Calculated properties

* TiS2I2, vanadium-on-titanium substitution in a sheet, substituted fraction x = 1/8: HISS theoretical widest gap near the Fermi level 2.178 eV, theoretical gap between filled and empty levels 2.178 eV, net spin moment of the cell 1 μB, largest spin moment on one atom 1.768 μB
* monoclinic Nb3CoRh2 (space group C2/m): MACE-MPA-0 (machine-learned potential) energy of formation -0.28 eV/atom
* Pb4SnSSe4 (space group C2/m), (010) surface, 8.5 Å film: revTPSS (remark: doubtful: it includes the strain energy of another functional's geometry) surface energy 0.32 J/m2
* Ca8Mg2Rh, film with its surfaces parallel to the (001) planes, thickness ≈ 13 Å, indices referred to the ordered cell, Li substituted for the outermost Ca: GGA-PBEsol work function 3.08 eV
* Ca3Ag2Zn (space group C2/m): r²SCAN density of states within about 0.4 eV of the Fermi level 0.680 states/eV per atom
* tetragonal LaAuAgGe2 (space group I-4m2): HSE elastic constant C33 148.0 GPa, elastic constant C44 61.76 GPa, Poisson's ratio (Hill average) 0.276
* tetragonal Ta5Ru (space group P4/mmm), (1 1 0) slab, 4.5 Å thin film: GGA-PBEsol surface energy 2.79 J/m2
* monoclinic Sc2V2O7 (space group C2/m), titanium-on-scandium substitution, substituted fraction x = 1/6: mBEEF (remark: doubtful: it includes the strain energy of another functional's geometry) substitution energy 1.71 eV
* monoclinic TaO2 (space group P21/c): GGA-PBEsol volume 11.5 Å³/atom; vs lab value: TaO2 (I41/a): volume = 11.31 Å³/atom (diffraction)
* trigonal Ti8TaW27 (space group P3m1): vdW-DF-cx density of states within about 0.4 eV of the Fermi level 0.746 states/eV per atom
* monoclinic YPt3P (space group Pm), neutral native yttrium interstitial, 30-atom supercell: rev-vdW-DF2 density of states within about 0.4 eV of the Fermi level 0.396 states/eV per atom
* orthorhombic Co2MgSi (space group Immm): HSE density of states within about 0.4 eV of the Fermi level 0.271 states/eV per atom, shear modulus (Hill average) 132.9 GPa, Young's modulus (Hill average) 323.8 GPa, elastic constant C11 365.2 GPa, elastic constant C12 104.5 GPa, elastic constant C44 134.6 GPa
* orthorhombic Ca3Sn2O7 (space group Cmc21), sulfur-on-oxygen substitution (next to 2 Ca and 2 Sn), substituted fraction x = 1/14: HSE substitution energy 3.31 eV
* monoclinic Rb2CaBr4 (space group C2/m), (0 0 1) slab, 8.1 Å thin film: HISS electron affinity 1.28 eV
* MoRhPt (space group I4mm): r²SCAN volume 14.7 Å³/atom
* orthorhombic HfZrS (space group Imm2): PET-OMat-S (machine-learned potential) volume 19.9 Å³/atom
* orthorhombic Zr3TaSi2 (space group Fmm2), (1 1 0) slab, 6.8 Å thin film: HSE density of states within about 0.2 eV of the Fermi level 0.535 states/eV per atom
* In2Ga3Al2N7 (space group Cm), neutral N vacancy (next to 2 Al, 1 Ga and 1 In), 42-atom cell: r²SCAN+D3(BJ) theoretical widest gap near the Fermi level 2.139 eV, theoretical gap between filled and empty levels 0.000 eV
* monoclinic Zr3Ni2Si4 (space group C2/m): GGA-PBEsol energy of formation -0.93 eV/atom
* monoclinic ZrSi2 (space group C2/c), indium-on-zirconium substitution, substituted fraction x = 1/10: DFT-LDA density of states within about 0.4 eV of the Fermi level 0.299 states/eV per atom
* tetragonal VCu2 (space group I4/mmm), (1 0 1) slab, 9.8 Å thin film: GGA-PBEsol surface energy 2.35 J/m2
* AuSn (space group Pnma), (100) surface, 8.7 Å film: HSE theoretical band gap 0.00 eV; vs lab value: bulk AuSn (B8_1, P63/mmc): band gap = 0 eV (a metal, no gap)
* orthorhombic CaCoGa4 (space group Pmma), neutral gallium on the calcium site, 24-atom supercell: SG4 density of states within about 0.4 eV of the Fermi level 0.389 states/eV per atom
* Co10Ni3Pt3 (space group Imm2): MACE-MPA-0 (machine-learned potential) bulk modulus 218 GPa
* hexagonal Zr3Au3Cu2 (space group P-62m), scandium-on-zirconium substitution, substituted fraction x = 1/9: PET-OMAD-S (machine-learned potential) substitution energy -0.42 eV
* TiTaSn (space group I4/mmm): r²SCAN+SOC density of states within about 0.2 eV of the Fermi level 0.572 states/eV per atom
* orthorhombic In3Al3P2As4 (space group C222), neutral aluminum vacancy defect (next to 4 As), relative to the pure elements, supercell of 24 atoms: HSE (remark: doubtful: it includes the strain energy of another functional's geometry) defect formation energy 4.78 eV
* K2ZnF4 (space group I4/mmm), Cl substituting for F (6-fold site), 1 in 20: HSE lattice constant a 4.189 Å, lattice constant c 13.12 Å, mean distance from the doped site to its 2 nearest neighbours 2.361 Å, change in volume per atom 4.791 %
* cubic MgScIrNi (space group F-43m), gold-on-iridium substitution, substituted fraction x = 1/8: r²SCAN lattice constant a 6.267 Å, mean distance from the doped site to its 8 nearest neighbours 2.768 Å, change in volume per atom 1.159 %
* tetragonal Zr2PdNi3In2 (space group P-4m2), neutral zirconium on the indium site, relative to the pure elements, supercell of 32 atoms: GAM (remark: doubtful: it includes the strain energy of another functional's geometry) defect formation energy 1.11 eV
* tetragonal NiCr2O4, aluminum-on-nickel substitution, substituted fraction x = 1/4: GGA-PBEsol (remark: doubtful) density of states within about 0.4 eV of the Fermi level 0.419 states/eV per atom, spin polarisation near the Fermi level 93.36 %, net spin moment of the cell 19 μB, largest spin moment on one atom 2.466 μB
* Ir4Ni5 (space group I4/mmm), (110) surface, 11.0 Å film: r²SCAN+rVV10 density of states within about 0.2 eV of the Fermi level 1.560 states/eV per atom